Computed values

[r²SCAN] Au [Fm-3m, no. 225]: volume per atom = 17.6 Å3/atom [expt.: volume = 16.88 Å³/atom (293 K, diffraction)]
[PBEsol] Mg3 S4 Se4 Zn5 [Pm, no. 6], +1.5% strain along the [010] axis, no transverse cell relaxation: CBM effective mass = 0.15 m₀
[vdW-DF-cx] hafnium titanium sulfide Hf2TiS6 [P-3m1, no. 164]: calculated direct band gap = 0.450 eV
[revPBE+D3(BJ)] ordered CdSe0.5Te0.5 [R3m, no. 160], -2% (0001) biaxial strain: E(ε) − E(0) = 5.605 meV atom⁻¹, ⟨σ∥⟩ (tension positive) = -1.464 GPa
[PBEsol] intermetallic Lu2CoIn3 [P63/mmc, no. 194]: density of states N(E) averaged over approximately EF ± 0.4 eV = 0.686 states/eV per atom, spin polarization near EF = 0.79 %, largest local spin magnetic moment μ_spin = 0.154 μB
[PBE] hafnium niobium vanadium oxide HfNbV2O8 [C2/m, no. 12]: lattice parameter along the a axis = 9.385 Å, b lattice parameter = 6.153 Å, lattice constant c = 4.695 Å, theoretical density = 6.141 g/cc, average nearest-neighbor distance ⟨dNN⟩ = 1.990 Å, lattice parameter β (conventional cell) = 90.33 °
[r²SCAN+rVV10] Ge2SSe [Pmn21] (remark: doubtful): CBM effective mass = 0.32 m₀
[PBEsol] F1 La1 Mg2 Te3 [P-6m2, no. 187]: C13 = 33.07 GPa, C33 = 99.45 GPa, C44 = 29.31 GPa
[LDA] TiPS3 [R-3], +2% biaxial strain in the (0001) plane, other dimensions held: magnetization M = 0.07 Bohr magnetons per atom
[PBE+U] barium lanthanum iron oxide BaLaFe2O5 [Pmma, no. 51]: ΔHf = -2.60 eV atom⁻¹
[r²SCAN] barium titanium lead oxide Ba2TiPbO6 [P4/mmm, no. 123]: calculated direct band gap = 1.563 eV
[LDA] tantalum oxide Ta2O5 [Cmmm, no. 65], -1.5% (010) biaxial strain: longest Ta–neighbour distance in the first coordination sphere = 2.203 Å, εzz (z normal to the (010) plane) = 0.962 %
[PET-MAD-S 1.6 (machine-learned potential)] yttrium scandium aluminum nitride Y3Sc2AlN6 [Cm, no. 8]: bulk modulus B0 = 150 GPa
[PBEsol] Na6 O8 Si1 W1 [P2, no. 3], (100) in-plane biaxial strain of +1%, no out-of-plane cell relaxation: E(ε) − E(0) = 1.078 meV atom⁻¹, ⟨σ∥⟩ (tension positive) = 1.437 GPa
[MACE-MPA-0 (machine-learned potential)] barium zirconium tantalum oxide Ba2ZrTaO6 [P4/mmm, no. 123]: volume per atom = 14.8 Å3/atom
[MACE-MPA-0 (machine-learned potential)] InNa3O2 [Pmmm]: bulk modulus B0 = 35 GPa